DFT results

compound, symmetry, system, method, remark, result, lab value
rhombohedral ordered CdSe0.5Te0.5, R3m, -1% biaxial strain in the (0001) plane, PET-MAD-S 1.6+D3(BJ) (machine-learned potential), -, volume per atom 31.0 Å^3/atom, -
tin disulfide, -, nanosheet, PBE, -, electron affinity 5.26 eV, -
TaCo3, R-3m, at 5 GPa, PBEsol, -, unit-cell parameter a 5.059 Å; unit cell dimension c 18.40 Å; ρ 13.11 g/cc; mean distance to the closest neighbouring atom 2.444 Å; shortest Co–X distance (X in the first shell) 2.387 Å; largest Co–ligand distance in the first coordination shell 2.672 Å, "TaCo3 (α, Cu3Au type, Pm-3m) at ambient pressure: density 12.25 g/cm³ (X-ray density, metastable phase, X-ray diffraction); TaCo3 (R-3m) at ambient pressure: a = 5.186, c = 18.87 Å (diffraction)"
2H-ScCuO2, P63/mmc, -, PBE, -, softest optical mode frequency at q = 0 (negative if unstable) 43.17 cm^-1, -
hexagonal CsSr2AsCl2, P-6m2, -, PBEsol, without LO-TO splitting, ω_max(Γ) 184 cm^-1, -
orthorhombic BaSrZr2O6, Amm2, +3.38% shear strain between [100] and [010], rigid-ion Morse (force field), doubtful, strain energy per atom 3.935 meV per atom; shear component of the stress tensor 2.561 GPa, -
SnSi7, P-43m, -, LDA, -, volume per atom 21.2 Å^3/atom, -
W3Mo5N8, P-6m2, -, PET-OMAD-S (machine-learned potential), -, softest optical mode frequency at q = 0 (negative if unstable) 58.76 cm^-1, -
Y4AgHg2In, R-3m, +3.38% shear strain between [0001] and [11-20], optB88-vdW, -, electronic density of states near the Fermi level (within about 0.2 eV) 1.075 states/eV per atom, -
orthorhombic LaCoO2S, Pmm2, -, rev-vdW-DF2, -, net magnetization 0.05 μ_B/atom, -
ordered In0.5Ga0.5S, -, "nanosheet, on the lattice of InGaSe2", PBEsol+SOC, doubtful, electron affinity 4.97 eV, -
orthorhombic RbYOTe, Pmm2, -, PBE, -, softest optical mode frequency at q = 0 (negative if unstable) 50.75 cm^-1, -
trigonal ZrSSe, P3m1, -, PET-OMAD-S+D3(BJ) (machine-learned potential), -, volume per atom 21.5 Å^3/atom, -
AlTaO4, Cmmm, -, HSE06, -, calculated bandgap energy 3.41 eV, -
cubic Ca3Ru2, P4132, -, LDA, -, electronic density of states near the Fermi level (within about 0.4 eV) 0.954 states/eV per atom, -
cubic tantalum, Im-3m, -, PET-OMAD-S (machine-learned potential), -, longitudinal sound velocity vl (polycrystalline) 3.528 km/s; aggregate shear-wave velocity VS 1.230 km/s; elastic Debye temperature θD 159.9 K, "longitudinal speed of sound 4100 m/s, or 4.1 km/s (bcc), transverse speed of sound 2.03 km/s, Debye temperature 230 K (approximate value)"
trigonal KAlSiO4, P31c, -3% biaxial strain in the (0001) plane, GLLB-SC, -, effective mass of electrons 0.53 m0, -
HfTeF2, P4/mmm, +1% biaxial strain in the (001) plane, B3LYP, -, calculated bandgap energy 0.95 eV, -
monoclinic SnSi4C2Ge3, Cm, +2% uniaxial strain along [001], MS2, -, electronic density of states near the Fermi level (within about 0.2 eV) 0.035 states/eV per atom, -
cubic Mg2AuCd, Fm-3m, -, SCAN, -, calculated bandgap energy 0.00 eV, -
tetragonal Nb2Se5, I4/mmm, -, PBE, -, volume per atom 40.3 Å^3/atom, -
SnTiMoS6, Cm, -, rev-vdW-DF2, -, volume per atom 19.8 Å^3/atom, -
gallium(II) sulfide, -, nanosheet, r²SCAN, -, mean in-plane stiffness (2D Young's modulus) 88.51 N/m, -
LiCaMnF6, Cc, -, PBE+U, -, volume per atom 12.9 Å^3/atom, -